Calculated properties

The (10-10) surface of Ta2N (P-3m1) (film thickness 10.8 Å) was studied in r2SCAN, where its workfunction equals 4.11 eV. Within PBEsol, the (100) surface of RuB2 (Pmmn) (4.3 Å film) (remark: doubtful) is found to have a workfunction of 5.01 eV. The (11-20) surface of CoNiSi4 (R-3m) (film thickness 5.7 Å) was studied in vdW-DF-C09, where its workfunction equals 4.88 eV. Within optB86b-vdW, a (001)-cut slab of NiSi (around 11 angstroms thick, outermost nickel swapped out for platinum) is found to have a workfunction of 4.76 eV. Within PBEsol, the (11-20) surface of NiAs-type NiBi (film thickness 4.1 Å) is found to have a workfunction of 3.89 eV. The (10-10) surface of Hf2ZrC3 (P-3m1) (film thickness 11.4 Å) was studied in PBE, where its workfunction equals 3.84 eV. The (001) surface of rock-salt TiN (Fm-3m) (film thickness 19.1 Å) was studied in rev-vdW-DF2, where its workfunction equals 3.25 eV. Experimentally, TiN (Fm-3m) has a work function of 3.74 eV (approximate value). The (11-20) surface of RhCo (R-3m) (film thickness 6.6 Å) was studied in PBE, where its workfunction equals 4.44 eV. The (0001) surface of C40 VSi2 (P6422) (10.6 Å film) was studied in PBEsol, where its workfunction equals 4.07 eV. Measurements on VSi2 (P6422) find a work function of 4.63 eV (photoemission in ultrahigh vacuum). Within PBE, the (110) surface of MoC (F-43m) (film thickness 14.8 Å) is found to have a workfunction of 4.90 eV. In experiments on MoC (phase not stated), the work function is 3.8 eV. Within revPBE, the (001) surface of alpha-SrSi2 (film thickness 6.5 Å) is found to have a workfunction of 2.91 eV. Within PBEsol, the (0001) surface of MoFe3 (P63/mmc) (film thickness 6.1 Å) is found to have a workfunction of 5.19 eV. Within PBEsol, the (11-20) surface of NbMoAs2 (P-6m2) (9.5 Å film) is found to have a workfunction of 4.37 eV. The (001) surface of Ru2Rh (C2/m) (12.3 Å film) was studied in PBEsol, where its workfunction equals 5.07 eV. The (10-10) surface of ThRhGa (P-62m) (18.4 Å film) was studied in PBEsol, where its workfunction equals 3.04 eV. Within LDA, a (100)-cut slab of NaAlSi (around 8 angstroms thick, outermost aluminum swapped out for thallium) is found to have a workfunction of 3.92 eV. Within LDA, the (001) surface of Mg3Ru2 (P4132) (film thickness 7.0 Å) is found to have a workfunction of 3.53 eV. Within r2SCAN, an isolated sheet of HfZr3Sn4Te16 is found to have a workfunction of 5.33 eV. The (11-20) surface of CoPdNi (P3m1) (7.8 Å film) was studied in vdW-DF2, where its workfunction equals 4.53 eV. Within PBEsol, the (001) surface of B27 TiSi (film thickness 9.9 Å) is found to have a workfunction of 4.13 eV. The (010) surface of TiTaSi2 (P-6m2) (film thickness 7.3 Å) was studied in vdW-DF-cx, where its workfunction equals 3.31 eV. The (100) surface of PdZnAl4 (I422) (6.2 Å film) was studied in WC, where its workfunction equals 4.24 eV. Within RPBE, the (110) surface of WMoN2 (Pmm2) (9.1 Å film) is found to have a workfunction of 3.66 eV. Within PBEsol, the (100) surface of TaNbC2 (C2/m) (film thickness 15.7 Å) is found to have a workfunction of 4.05 eV. Within PBE, an isolated sheet of WMoO6 (Amm2) (3L) (remark: doubtful) is found to have a workfunction of 7.88 eV. The (0001) surface of Hf3Sb (P63/mmc) (film thickness 5.2 Å) was studied in PBE, where its workfunction equals 4.01 eV. Within LDA, the (010) surface of CoNiGeSi (Pmc21) (film thickness 5.7 Å) is found to have a workfunction of 4.67 eV. The (10-10) surface of SrIn2 (P63/mmc) (film thickness 8.7 Å) was studied in PBEsol, where its workfunction equals 4.26 eV. Within PBEsol, a (001)-cut slab of PdSi (around 12 angstroms thick, outermost silicon swapped out for aluminum) is found to have a workfunction of 4.11 eV. The (010) surface of TiMoGe2 (P-6m2) (film thickness 9.1 Å) was studied in r2SCAN, where its workfunction equals 4.02 eV. Within vdW-DF-C09, the (001) surface of RuCo4 (C2/m) (film thickness 10.5 Å) is found to have a workfunction of 4.15 eV. Within PBEsol, the (001) surface of MgCuAl2 (Cmcm) (14.2 Å film) is found to have a workfunction of 4.29 eV.